[LDA] Sr3Fe2O5 (Immm), +1% biaxial strain in the (001) plane: DOS within ~0.2 eV of E_F = 0.503 states/eV per atom, spin polarization near E_F = -71.27 %, largest on-site spin moment = 2.324 μB [expt.: unstrained Sr3Fe2O5 (Immm): ordered moment 2.76 μB (for Fe, 1.4 K, neutron powder diffraction)]
[GFN1-xTB (tight binding)] GeSi7 (R3): DOS within ~0.2 eV of E_F = 0.119 states/eV per atom
[PBE+D3(BJ)] trigonal PtW2S6 (P3m1, No. 156): DOS within ~0.2 eV of E_F = 0.344 states/eV per atom
[LDA+U] tetragonal SnCuO2 (P4mm, No. 99): DOS within ~0.2 eV of E_F = 0.432 states/eV per atom, average Fermi velocity = 3.388 10⁵ m/s
[PBEsol] orthorhombic Ga2Zn3Pt3 (Pmm2, No. 25): DOS within ~0.2 eV of E_F = 0.319 states/eV per atom
[PBE] hexagonal Ga2Ta (P6/mmm, No. 191): DOS within ~0.2 eV of E_F = 0.530 states/eV per atom, average Fermi velocity = 4.442 10⁵ m/s, direction-averaged Drude plasma frequency = 4.925 eV, bare in-plane plasma frequency ω_p,ab = 4.604 eV, c-axis Drude plasma frequency = 5.511 eV, directionally averaged resistivity–mean free path product = 12.24 10⁻¹⁶ Ω m²
[r2SCAN+D3(BJ)] monoclinic Se (C2/m, No. 12), at 6 GPa (remark: doubtful): DOS within ~0.2 eV of E_F = 0.094 states/eV per atom
[PBE] tetragonal AlHfC2 (P4/mmm, No. 123): DOS within ~0.2 eV of E_F = 0.602 states/eV per atom, average Fermi velocity = 4.339 10⁵ m/s
[PBEsol] Ti5Al2C3 (R-3m), +1% uniaxial strain along [1-100]: DOS within ~0.2 eV of E_F = 0.310 states/eV per atom, elastic strain energy = 1.230 meV per atom, uniaxial tensile stress (negative in compression) = 3.158 GPa
[PBEsol] tetragonal Ag2BaAs2 (I4/mmm, No. 139), +4.5% uniaxial strain along [100], other dimensions held: DOS within ~0.2 eV of E_F = 0.405 states/eV per atom, elastic strain energy = 14.67 meV per atom, uniaxial tensile stress (negative in compression) = 4.518 GPa
[rSCAN] tetragonal CuBa2HgO4 (P4/mmm, No. 123): DOS within ~0.2 eV of E_F = 0.087 states/eV per atom
[r²SCAN] hexagonal MoTiSe4 (P-6m2, No. 187), +1.5% uniaxial strain along [0001], other dimensions held: DOS within ~0.2 eV of E_F = 0.147 states/eV per atom
[PBE] TiNiCdTe4, nanosheet: DOS within ~0.2 eV of E_F = 0.810 states/eV per atom, spin polarization near E_F = -2.83 %, largest on-site spin moment = 0.130 μB
[PBE] fluorite-type NiSi2: DOS within ~0.2 eV of E_F = 0.304 states/eV per atom, average Fermi velocity = 6.856 10⁵ m/s, VRH shear modulus G = 47.34 GPa, isotropic Young's modulus in the Voigt–Reuss–Hill (VRH) scheme = 128.1 GPa, single-crystal elastic constant C11 = 181.2 GPa, single-crystal elastic constant C12 = 126.9 GPa
[PBEsol] tetragonal VRuBi2O6 (P4/mmm, No. 123): DOS within ~0.2 eV of E_F = 0.617 states/eV per atom, spin polarization near E_F = 55.29 %, largest on-site spin moment = 0.993 μB
[PBEsol] delta-NbN: DOS within ~0.2 eV of E_F = 0.439 states/eV per atom, average Fermi velocity = 8.746 10⁵ m/s
[PBE] zinc-blende Sn0.5Ge0.5, -0.5% biaxial strain in the (110) plane: DOS within ~0.2 eV of E_F = 0.059 states/eV per atom, elastic strain energy = 0.410 meV per atom, mean biaxial stress (tension positive) = -0.466 GPa
[LDA] beta-Ti: DOS within ~0.2 eV of E_F = 2.304 states/eV per atom, average Fermi velocity = 2.980 10⁵ m/s
[TPSS] orthorhombic TiWO4 (Cmmm, No. 65), -1.5% biaxial strain in the (100) plane, other dimensions held: DOS within ~0.2 eV of E_F = 0.565 states/eV per atom
[LDA] tetragonal Cu3Co3Fe2 (P4mm, No. 99), +3.6% biaxial strain in the (001) plane, other dimensions held: DOS within ~0.2 eV of E_F = 0.866 states/eV per atom, spin polarization near E_F = -60.33 %, largest on-site spin moment = 2.835 μB
[MS2] trigonal TaHf2Se6 (P-3m1, No. 164), on the lattice of Hf2VSe6: DOS within ~0.2 eV of E_F = 0.280 states/eV per atom
[PW91] rhombohedral SnCSi6 (R3m, No. 160), +0.5% biaxial strain in the (0001) plane: DOS within ~0.2 eV of E_F = 0.083 states/eV per atom
[PBE] hexagonal BiInCu3Pd (P-6m2, No. 187): DOS within ~0.2 eV of E_F = 0.322 states/eV per atom
[LDA] monoclinic VBiS4 (P2/m, No. 10), +1.5% uniaxial strain along [010] (remark: doubtful: the average over energy may be far from the value at the Fermi level itself, and can even change the other way): DOS within ~0.2 eV of E_F = 0.365 states/eV per atom